compound & symmetry & case & measured & method & remark & result \\
\hline
rhombohedral NbSiC2 & R3m & [1-100]–[11-20] shear strain: +2.25% & - & PBE & - & D(E) averaged from about 0.2 eV below to about 0.2 eV above EF 0.467 states/eV per atom; average band velocity magnitude at EF 3.315 10⁵ m/s; energy difference ΔE with respect to the unstrained lattice 2.475 meV per atom; τ_shear 2.815 GPa \\
orthorhombic CdHgPCl & Pmm2 & -1.2% (010) biaxial strain & - & PBEsol+D3 & - & electron effective mass m* 0.17 m₀ \\
orthorhombic Hf3Ni2Si3 & Cmcm & - & - & PBEsol & - & longest center-to-vertex distance in the Ni coordination polyhedron 2.372 Å \\
hexagonal LaIr3Ge2 & P6/mmm & - & - & PBEsol & - & average volume per atom 17.4 Å³/atom \\
rhombohedral Bi2RuFeO6 & R3 & +1% (0001) biaxial strain & - & PBEsol & doubtful & D(E) averaged from about 0.2 eV below to about 0.2 eV above EF 0.667 states/eV per atom; spin polarization near the Fermi level 20.15 % \\
trigonal tellurium & - & +0.8% strain applied along the [11-20] axis & unstrained Te (P3121): volume 33.99 Å³/atom (diffraction) & PBE+D3(BJ) & - & average volume per atom 32.2 Å³/atom \\
CrSnO3 & R3 & - & - & RPBE+U & not the ground state & net spin moment 0.00 μB/atom \\
ReSSe & - & nanosheet & - & PBE & doubtful & work function φ 4.86 eV \\
rhombohedral Zr3Ge3N8 & R3 & - & - & PET-MAD-S 1.6 (machine-learned potential) & - & average volume per atom 12.6 Å³/atom \\
rhombohedral CdZnO2 & R3m & -0.5% (11-20) biaxial strain & - & PBE+D4 & - & energy difference ΔE with respect to the unstrained lattice 0.331 meV per atom; ⟨σ∥⟩ (tension positive) -0.748 GPa \\
monoclinic GaAl3B2P6 & Cm & -1.5% (100) biaxial strain & - & PBE & - & average volume per atom 17.1 Å³/atom \\
tetragonal YSc2N3 & I4/mmm & +2.4% (001) biaxial strain & - & rev-vdW-DF2 & - & lowest zone-center optical phonon frequency (negative if imaginary) 88.79 1/cm \\